DFT results

rhombohedral CdTe (No. 160)
functional: GGA-PBEsol
remark: doubtful
mean clamped-ion dielectric constant: 8.906
zero-frequency electronic refractive index (directional average): 2.984
lab value: CdTe (F-43m): electronic permittivity 7.21, refractive index 2.67 (below the gap)

monoclinic La<sub>2</sub>InSbTe<sub>6</sub> (No. 8)
functional: vdW-DF3-opt1
hole eff. mass (directional harmonic avg.): 0.519 m_0

tetragonal VCuPd<sub>2</sub> (No. 123)
functional: LDA (VWN)
DOS near E<sub>F</sub> (about ±0.4 eV): 0.874 states/eV per atom

tetragonal CaIr<sub>2</sub>Ge<sub>2</sub> (No. 139)
functional: GGA-PBEsol
cell volume per atom: 17.7 A^3/atom

NaMg3ZnPAs2 (Pmm2)
functional: DFT-LDA
cell volume per atom: 21.3 A^3/atom

rhombohedral ordered Zn<sub>0.25</sub>Cd<sub>0.75</sub>Te (No. 160)
functional: LDA+SOC
calculated min. direct gap: 0.177 eV

GaZn2SbSO5 (P1)
functional: HLE17
remark: doubtful
hole eff. mass (directional harmonic avg.): 0.953 m_0

monoclinic LiAs<sub>3</sub>O<sub>8</sub> (No. 12)
functional: AM05
calculated E<sub>gap</sub>: 1.06 eV

tetragonal Cu<sub>3</sub>Ga (No. 139)
functional: r2SCAN+rVV10
calculated E<sub>gap</sub>: 0.00 eV

trigonal NaIrS<sub>2</sub> (No. 164)
functional: GGA-PBEsol
hole eff. mass (directional harmonic avg.): 0.887 m_0
modulus of rigidity (Hill average): 40.33 GPa
aggregate Young's modulus Y (VRH): 103.2 GPa
elastic stiffness c11: 178.9 GPa
elastic stiffness c12: 62.44 GPa

cubic V<sub>6</sub>PtZn (No. 200)
functional: r2SCAN meta-GGA
formation energy per atom: -0.27 eV per atom

Ca2Zn2In (Immm)
functional: HSEsol
cell volume per atom: 24.0 A^3/atom

trigonal CdIr<sub>2</sub>Sn<sub>2</sub> (No. 164), under biaxial strain of +1% in the (0001) plane
functional: HSE06 hybrid DFT
remark: without LO-TO splitting
highest phonon wavenumber at q = 0 (without LO–TO splitting): 204 cm^-1

tetragonal GaAs (No. 136)
functional: HSE06 hybrid DFT
unit-cell parameter a: 6.942 Å
c lattice constant: 4.021 Å
ρ: 4.957 g cm⁻³
mean nearest-neighbour (NN) spacing: 2.446 Å
shortest Ga nearest-neighbour distance: 2.446 Å
longest Ga bond length in the first coordination shell: 2.487 Å
lab value: GaAs (cubic, F-43m): density 5307 kg/m³ (single crystal)

CsRbAu2 (P4/mmm)
functional: GGA-PBEsol
cell volume per atom: 34.3 A^3/atom

rhombohedral GeSbSe<sub>3</sub> (No. 148), -0.5% uniaxial strain parallel to [1-100]
functional: HSE06+D3(BJ)
cell volume per atom: 25.2 A^3/atom

tetragonal Ca<sub>2</sub>ZnAuN (No. 123)
functional: GGA-PBEsol
remark: without LO-TO splitting
highest phonon wavenumber at q = 0 (without LO–TO splitting): 611 cm^-1

Ba4SSe3 (Pmmm)
functional: r2SCAN+D3(BJ)-ATM
cell volume per atom: 35.3 A^3/atom

orthorhombic Li<sub>2</sub>Ga (No. 63), -1% uniaxial strain parallel to [010]
functional: GGA-PBEsol
cell volume per atom: 14.9 A^3/atom
lab value: unstrained Li2Ga (Cmcm): volume 15.83 Å³/atom (diffraction)

trigonal GeZr<sub>4</sub>S<sub>3</sub>Se<sub>7</sub> (No. 156)
functional: SevenNet-l3i5+D3(BJ) (machine-learned potential)
B<sub>0</sub>: 35 GPa

orthorhombic GeS<sub>2</sub> (No. 43), ε = +1.6% along [010], all other strain components zero
functional: r2SCAN meta-GGA
softest optical mode frequency at q = 0 (negative if unstable): 35.69 cm^-1

rhombohedral ordered AlP<sub>0.6</sub>As<sub>0.4</sub> (No. 160), under biaxial strain of +1.2% in the (0001) plane
functional: GGA-PBEsol
cell volume per atom: 21.8 A^3/atom

defect chalcopyrite CdAl<sub>2</sub>S<sub>4</sub> (No. 82)
functional: GGA-PBEsol
softest optical mode frequency at q = 0 (negative if unstable): 87.42 cm^-1
mean clamped-ion dielectric constant: 5.282
zero-frequency electronic refractive index (directional average): 2.298
birefringence (n<sub>e</sub> − n<sub>o</sub>): -0.025

tetragonal CuPS<sub>3</sub> (No. 136), +2.4% uniaxial strain parallel to [001]
functional: DD-r2SCANH
calculated E<sub>gap</sub>: 2.38 eV
lab value: unstrained CuPS3 (P42/mnm): band gap 2.2 eV (298 K, UV-vis diffuse reflectance)